{"formula": "GaCoU", "sg": "P-62m", "xc": "LDA", "remark": "doubtful: it includes the strain energy of another functional's geometry", "formation energy per atom [eV atom⁻¹]": -0.29}
{"formula": "KAg3CdC6N6", "sg": "P312", "xc": "evGW0@r2SCAN", "calculated direct band gap [eV]": 5.347}
{"formula": "Pt5Fe", "sg": "C2/m", "xc": "PET-OMat-S (machine-learned potential)", "formation energy per atom [eV atom⁻¹]": -0.14}
{"formula": "KScS2O8", "sg": "C2/m", "xc": "PBEsol", "volume per atom [Å³ per atom]": 14.9}
{"formula": "Mo5TiGe2", "sg": "P-4m2", "case": "at 8 GPa", "xc": "r2SCAN", "D(E) averaged from about 0.2 eV below to about 0.2 eV above E_F [states/eV per atom]": 0.429}
{"formula": "Ti2AgLi3Cs4Te8", "sg": "C2", "case": "(001)-plane biaxial strain: +2%, cell clamped out of plane", "xc": "PBEsol", "calculated direct band gap [eV]": 1.367}
{"formula": "rock-salt CdO", "case": "under biaxial strain of -1.6% in the (001) plane", "xc": "r2SCAN", "volume per atom [Å³ per atom]": 13.0, "experiment": "unstrained CdO (Fm-3m): volume 12.94 Å³/atom (diffraction)"}
{"formula": "Zr2WS2Se4", "sg": "P3m1", "xc": "r2SCAN", "D(E) averaged from about 0.2 eV below to about 0.2 eV above E_F [states/eV per atom]": 0.230}